We ran LAK on Al at the Si position (AlSi) (site 3 of 4) in TiPdNi2Si4 in No. 6 (12.5% Al-doped) and found that its DOS within ~0.4 eV of E_F is 0.528 states/eV per atom.
We ran DFT-r2SCAN on a (001) film of NiAl (about 10 Å thick (on the ordered crystal's own axes), with Sn for the outermost Al) and found that its DOS within ~0.2 eV of E_F is 0.503 states/eV per atom.
When orthorhombic Cd2SnO4 (010) (t_film = 14.9 Å) is calculated with MACE-MPA-0 (machine-learned potential), the surface energy γ is 0.8 J/m2.
We ran DFT (LDA) on Zn substituting for Ga in a sheet of GaSe (1 in 18) (remark: doubtful) and found that its work function φ is 5.5 eV.
We ran DFT-r2SCAN on the (110) surface of rock-salt RbH in Fm-3m (12.6 Å film) and found that its electron affinity is 0.5 eV.
When a neutral N vacancy (site 2 of 5) in Sc2In2GaN5 in Cm (30-atom cell, from the pure elements) is calculated with DFT-PBEsol, the formation enthalpy is 2.5 eV.
We ran DFT-PBE on a (0001)-oriented surface of quartz (SiO2) in No. 154 (t_film = 9.1 Å) and found that its ionization potential is 8.3 eV. In experiments on SiO2 (amorphous), the ionisation energy is 9.4 eV.
We ran PET-OMAD-S (machine-learned potential) on VNiF in No. 160 and found that its volume per atom is 11 Å3/atom.
When the (100) surface of CrCS in Pmn21 (5.8 Å film) is calculated with DFT-r2SCAN, the calculated bandgap energy is 0.0 eV.
When the (11-20) surface of PtCoOSe in R3m (9.4 Å film) is calculated with DFT-PBE, the average nearest-neighbor distance ⟨d_NN⟩ is 2.023 Å, the height difference between the highest and lowest nuclei in the film is 8.490 Å and the minimum nearest-neighbour distance is 1.815 Å.
When InAlPAs in No. 31 is calculated with MACE-MPA-0 (machine-learned potential), the formation energy per atom is -0.4 eV per atom.
We ran DFT-PBE on Ga3P2As (11-20) in No. 156 (t_film = 5.8 Å) and found that its electron affinity is 4.9 eV.
When the neutral C vacancy (VC) (site 2 of 2) in 4H-SiC in No. 186 (72-atom simulation cell) is calculated with DFT-PBEsol (remark: doubtful: the moment doesn't fit the electron count, so bands are partly filled on this k-mesh), the calculated largest energy gap near the Fermi level is 1.253 eV and the calculated E_gap (HOMO-LUMO) is 0.000 eV. In experiments on undoped SiC (4H, P63mc), the band gap is 3.2 eV (indirect).
When YSc4N5 in No. 12 is calculated with PET-OMAD-S (machine-learned potential) (remark: without LO-TO splitting), the top zone-centre optical mode is 623 cm^-1.
We ran DFT-PBEsol on PtPd2NiSiGe3 in No. 6 and found that its volume per atom is 15 Å3/atom.
We ran PET-MAD-S 1.6 (machine-learned potential) on sulvanite (Cu3VS4) and found that its volume per atom is 20 Å3/atom. In experiments on it, the volume is 19.59 Å³/atom (diffraction).